Au2ZnSiS4 (Pmn21) (-3.6% biaxial strain in the (001) plane, other dimensions held) was studied in r2SCAN+rVV10, where its calculated band gap equals 1.75 eV.
Within B3LYP, TlTeH (P-1, #2) (+1.6% biaxial strain in the (100) plane, other dimensions held) (remark: doubtful) is found to have a calculated band gap of 0.77 eV.
VMoIrRh (Pmmm, #47) was studied in HSE06, where its calculated band gap equals 0.00 eV.
Within SCAN0, Na2BrCl (P4/mmm) (3 + 3 superlattice) is found to have a calculated band gap of 6.82 eV.
Cu2HgGeS2Te2 (C2, #5) (+2% biaxial strain in the (010) plane, other dimensions held) was studied in HSE06, where its calculated band gap equals 0.65 eV.
Within HSE06, Mg2HgZn3Te6 (P3m1, #156) is found to have a calculated band gap of 1.41 eV.
Within HSE06, MgCd4Hg3S8 (P3m1, #156) is found to have a calculated band gap of 1.33 eV.
Within PBEsol, Pd10MgZn (C2/m, #12) is found to have a calculated band gap of 0.00 eV.
Within LAK, TaMo8 (I4/mmm, #139) (at 1.5 GPa) is found to have a calculated band gap of 0.00 eV.
CO2 (C2, #5) was studied in PBEsol, where its calculated band gap equals 7.59 eV.
Within LDA, CdSc2Ag (P4/mmm, #123) is found to have a calculated band gap of 0.00 eV.
In2O3 (Pbcn) (+1.5% biaxial strain in the (010) plane) was studied in HSE06, where its calculated band gap equals 2.38 eV. When unstrained In2O3 (cubic bixbyite, Ia-3) is measured, the band gap is 2.9 eV.
Within HSE12s, LaRu2GeSi (I4mm, #107) is found to have a calculated band gap of 0.00 eV.
MnNi3Ga2 (P-3m1, #164) (-1.5% biaxial strain in the (0001) plane) was studied in HSEsol, where its calculated band gap equals 0.00 eV.
Within LDA, ZnCdO2 (P-6m2, #187) is found to have a calculated band gap of 0.00 eV.
Nb2TiMo (Fm-3m, #225) (on the lattice of Nb2WMo) was studied in r2SCAN, where its calculated band gap equals 0.00 eV.
Within PBE0, CdZnSeTe (R3m, #160) (on the lattice of HgZnSeTe) is found to have a calculated band gap of 1.48 eV.
Within rev-vdW-DF2, ZrScAu2 (P4mm, #99) is found to have a calculated band gap of 0.00 eV.
Within HSE06+D3(BJ), 2H-SnS2 (+1.5% shear strain between [1-100] and [0001]) is found to have a calculated band gap of 2.23 eV. As measured, unstrained SnS2 (hexagonal, P-3m1) has a band gap of 2.22 eV (300 K).
Pr2Sn2O5S2 (I4/mmm, #139) (on the lattice of Pr2Ti2O5S2) was studied in HSE06 (remark: doubtful), where its calculated band gap equals 2.49 eV.
Within r2SCAN+D3(BJ)-ATM, Ba (Cmcm, #63) is found to have a calculated band gap of 0.00 eV. In experiments on Ba (phase not stated), the band gap is 0 eV (metallic, no gap).
KNa2SbSe3S (Cm, #8) was studied in r2SCANh, where its calculated band gap equals 2.21 eV.
Within evGW0@r2SCAN, Al5C3N (P63mc) is found to have a calculated band gap of 1.69 eV. Experimentally, Al5C3N (alloy, P63/mmc) has a band gap of 2.2 eV.
Within LDA, MnCo3Ga4 (P4/mmm, #123) is found to have a calculated band gap of 0.00 eV.
Within HSE06, Ti4GeC2S (P-6m2, #187) is found to have a calculated band gap of 0.00 eV.
Within HSE06, MgMoPt6 (P4/mmm, #123) is found to have a calculated band gap of 0.00 eV.
2H-WSe2 (P63/mmc, #194) (+1.2% shear strain between [11-20] and [1-100]) was studied in HSE06+D3, where its calculated band gap equals 1.52 eV. Measurements on unstrained WSe2 (layer-type, P63/mmc) find a band gap of 1.2 eV.
KHClI (Pm, #6) (at 4 GPa) was studied in DD-r2SCANH, where its calculated band gap equals 6.01 eV.
Within HSE03, LaInGe (C2/m, #12) is found to have a calculated band gap of 0.00 eV.
AgHg2GaS4 (I-42m, #121) was studied in r2SCAN0+SOC, where its calculated band gap equals 2.12 eV.
Within HSE12, IrSnTe (P21/c) is found to have a calculated band gap of 0.52 eV.
Within HSE12, CsYLuF7 (Amm2, #38) is found to have a calculated band gap of 9.47 eV.